DFT results

In the lab, IrLi (P-6m2) shows a volume of 13.36 Å³/atom (diffraction). With AM05, we obtain for IrLi [P-6m2] a volume of 13.2 Å³ per atom.

With r²SCAN, we obtain for NbTa3N4O4 [P1] a volume of 10.7 Å³ per atom.

With optB86b-vdW+SOC, we obtain for FePd7 [Fm-3m] a density of states within about 0.2 eV of the Fermi level of 1.403 states/eV per atom, a largest spin moment on one atom of 3.303 μB and a largest orbital moment on one atom, in size of 0.082 μB.

Calculations on YRuO3 [Pnma] (+0.8% biaxial strain in the (010) plane) with GGA-PBEsol yield a longest distance from Ru to its first shell of neighbours of 2.066 Å and a strain normal to the (010) plane of -0.778 %.